DFT results

With HSE06 hybrid DFT, we obtain for HfMoZrCN2 (Cmcm, no. 63) a calculated band gap of 0.00 eV. With HSE12s, we obtain for lanthanum nickel ruthenium germanide (LaNiRuGe2) (I-4m2, no. 119) a calculated band gap of 0.00 eV. Calculations on cadmium tin sulfide (CdSn3S4) (P4/mmm, no. 123) (on the lattice of CdSn3Se4) with HSE06 hybrid DFT yield a calculated band gap of 0.16 eV. With HSE06 hybrid DFT, we obtain for TiRh2Zn (Pmmm) a calculated band gap of 0.00 eV. With HSE06 hybrid DFT, we obtain for calcium magnesium oxide (Ca3MgO4) (Cmmm, no. 65) (+1.6% uniaxial strain along [001]) a calculated band gap of 5.57 eV. With r2SCAN meta-GGA, we obtain for lead scandium hafnium oxide (PbSc2HfO6) (R3, no. 146) a calculated band gap of 3.58 eV. Calculations on magnesium zinc sulfide (MgZnS2) (P-4m2, no. 115) (+1% biaxial strain in the (001) plane) with r2SCAN meta-GGA yield a calculated band gap of 3.16 eV. Calculations on Rb2Ag2TiSe4 (C222) with r2SCAN+D3(BJ)-ATM yield a calculated band gap of 1.59 eV. Calculations on MgTa2O6 (P42/mnm) (-3% biaxial strain in the (001) plane) with RS-DDH yield a calculated band gap of 5.09 eV. In the lab, unstrained MgTa2O6 (P42/mnm) shows a band gap of 4.28 eV (absorption edge in optical transmission). Calculations on rubidium tantalum oxide (RbTaO3) (R-3, no. 148) (on the lattice of KTaO3) with DD-RSH-CAM yield a calculated band gap of 7.97 eV. Calculations on cadmium zinc telluride (Cd2Zn3Te5) (I-4m2, no. 119) with HSE03 yield a calculated band gap of 1.67 eV. In experiments on Cd0.4Zn0.6Te (alloy, zincblende, F-43m), the optical gap is 1.7 eV (film, direct, thermally evaporated, annealed at 400 C in Ar, UV-VIS-NIR spectroscopy). Calculations on intermetallic Sr2Ir3Ag (R-3m, no. 166) with vdW-DF-cx yield a calculated band gap of 0.00 eV. Calculations on Ti2AuC (R3m) with HSE06 hybrid DFT yield a calculated band gap of 0.00 eV. With N12-SX, we obtain for SnGe3Se4 (Pm, no. 6) a calculated band gap of 1.23 eV. With HSE06 hybrid DFT, we obtain for indium aluminum antimonide (InAlSb2) (R3m, no. 160) a calculated band gap of 1.02 eV. Calculations on intermetallic RuCu2Al (F-43m, no. 216) with TM yield a calculated band gap of 0.00 eV. Calculations on wurtzite GaAs (-1.5% biaxial strain in the (11-20) plane, other dimensions held) with DFT (PBEsol) yield a calculated band gap of 0.59 eV. Experimentally, unstrained GaAs (zincblende, F-43m) has a band gap of 1.43 eV. With RS-DDH+SOC, we obtain for Ag2BiGaTe4 (I-4) a calculated band gap of 0.82 eV. Calculations on MgSnPAs (Cc, no. 9) with TASK yield a calculated band gap of 2.06 eV. Calculations on H4SnP2F2 (C2/m, no. 12) with rVV10 yield a calculated band gap of 0.76 eV. Calculations on In5AlAs6 (P3m1) with r2SCAN meta-GGA yield a calculated band gap of 0.39 eV. Calculations on Si4C3Ge (P-43m) (at 16 GPa) with HSE12 yield a calculated band gap of 0.00 eV. Calculations on B1 SrO with AK13 yield a calculated band gap of 4.83 eV. Experimentally, it has a band gap of 6.0 eV. With r2SCAN meta-GGA, we obtain for niobium molybdenum aluminum carbide (NbMo2AlC2) (P63/mmc, no. 194) a calculated band gap of 0.00 eV.